Simulation summary

PbSb2O6-type SrSb₂O₆, neutral Sb interstitial (Sbᵢ), supercell size: 27 atoms by PBEsol (remark: doubtful) → net spin moment of the cell 0.001 μB, largest spin moment on one atom 0.000 μB
Al₆CuRu₂(1 0 0) (C2/m), film 16.7 angstroms in thickness by PBEsol → density of states within about 0.2 eV of the Fermi level 0.324 states/eV per atom
WSSe (P3̄m1), two-dimensional crystal, 2 monolayers by r²SCAN → electron affinity 3.44 eV
FeSb(101̄0) (P6₃/mmc), film 3.4 angstroms in thickness by PBE → density of states within about 0.2 eV of the Fermi level 1.119 states/eV per atom, spin polarisation near the Fermi level -85.29 %, largest spin moment on one atom 2.403 μB
zinc-blende CdSe(1 1 0) (F4̄3m), film 11.0 angstroms in thickness by WC (remark: doubtful: it includes the strain energy of another functional's geometry) → surface energy 0.39 J/m²
ZrSi2 (Cmcm) by PBEsol → volume 16.3 Å³ per atom [measured: volume 16.79 Å³/atom (diffraction)]
BN (P6̄m2), two-dimensional crystal, 2 monolayers by MS2 (remark: doubtful) → electron affinity 1.05 eV [measured: BN (cubic, F-43m): electron affinity -0.3 eV]
W₂S₃Se (C2/m) by LDA → theoretical widest gap near the Fermi level 0.776 eV, theoretical gap between filled and empty levels 0.776 eV
sinoite (Si₂N₂O), (0 1 0) facet, film 11.1 angstroms in thickness by LDA → ionization potential 6.66 eV
AlGaN₂, (112̄0) thin film, roughly 8 Å in thickness, outermost Ga sites occupied by B by PBE → ionization potential 5.29 eV
PbTe(0 1 0) (P6₃/mmc), film 7.7 angstroms in thickness by PET-OMAD-S (machine-learned potential) → surface energy 0.27 J/m²
AgScCs₂Cl₆ (Fm3̄m), neutral missing Cl atom (v_{Cl}), supercell size: 30 atoms by AM05 → net spin moment of the cell 1 μB, largest spin moment on one atom 0.549 μB
Hf2TiMoSi4 (Pm), Sn substituting for Si (site 4 of 4), 1 in 16 by PBE → lattice constant a 5.119 Å, lattice constant b 3.794 Å, lattice constant c 6.697 Å, mean distance from the doped site to its 9 nearest neighbours 2.771 Å, change in volume per atom 2.374 %
GaCuTe₂ (R3m), substitutional Pd impurity at the Cu site (Pd_{Cu}), substituted fraction x = 1/7 by PBEsol → density of states within about 0.4 eV of the Fermi level 0.243 states/eV per atom
ε-InAu₃(1 0 0), film 9.4 angstroms in thickness by PBE → work function 4.70 eV
AgKBr₂ (P3̄m1) by PW91 → theoretical smallest direct gap 2.465 eV
AuGa2, (111) film, about 7 Å thick, with In for the outermost Ga by PBEsol+SOC → work function 3.92 eV
Ti₂OS₂ (P6̄m2) by PBEsol → formation energy -1.92 eV per atom
PtRhO₄(0 1 0) (Cmmm), film 9.6 angstroms in thickness by PBEsol → surface energy 1.09 J/m²
Zn₃GeO₄(112̄0) (R3m), film 8.5 angstroms in thickness by HSE06 → theoretical band gap 2.00 eV
theta-Ga₂Cu(0 0 1) (P4/mmm), film 17.3 angstroms in thickness by LDA → density of states within about 0.2 eV of the Fermi level 0.365 states/eV per atom
Heusler LiPd2Ge (Fm-3m), (110) surface, 4.2 Å film by WC → work function 4.05 eV
BiAlAg₆ (Pmm2), substitutional Si impurity at the Al site (Si_{Al}), substituted fraction x = 1/4 by PBE → density of states within about 0.4 eV of the Fermi level 0.287 states/eV per atom
HfRh3 (Pm-3m) by r²SCAN → density of states within about 0.4 eV of the Fermi level 0.801 states/eV per atom
Sb2SSeI2 (Pmc21), Te substituting for Se, 1 in 4 by PBE+D3(BJ) → lattice constant a 4.095 Å, lattice constant b 10.34 Å, lattice constant c 8.608 Å, mean distance from the doped site to its 3 nearest neighbours 2.906 Å, change in volume per atom 1.792 %
rock-salt TiC(1 1 0), film 10.7 angstroms in thickness by PBEsol (remark: doubtful: it includes the strain energy of another functional's geometry) → surface energy 3.90 J/m² [measured: TiC (Fm-3m): mean surface energy 1.19 J/m² (polycrystal)]
Mn₂As, (100) thin film, roughly 7 angstroms thick by PBE → work function 4.07 eV
ZnSnO3 (C2/m), (100) surface, 6.3 Å film by PBEsol (remark: doubtful: it includes the strain energy of another functional's geometry) → surface energy 0.77 J/m²
HgCd₄Te₅(1 0 0) (I4̄), film 5.1 angstroms in thickness by PBEsol → mean distance to the nearest neighbour 2.704 Å, distance between the film's outermost nuclei 4.328 Å, shortest distance between two atoms 2.655 Å
AlInCs₂Br₄Cl₂(1 0 0) (I4/mmm), film 7.9 angstroms in thickness by HSE06@PBE (remark: doubtful: the cells may differ in a second way, such as a distortion that only some of them made, so their differences needn't come from the stated change) → ionization potential 6.30 eV
HfZr2TiSe8 (P2/m), sheet, 1 layer by r²SCAN+D3(BJ) → ionization potential 5.78 eV
AlGa₄Sb₅ (R3m) by PET-MAD-S 1.6 (machine-learned potential) → bulk modulus 49 GPa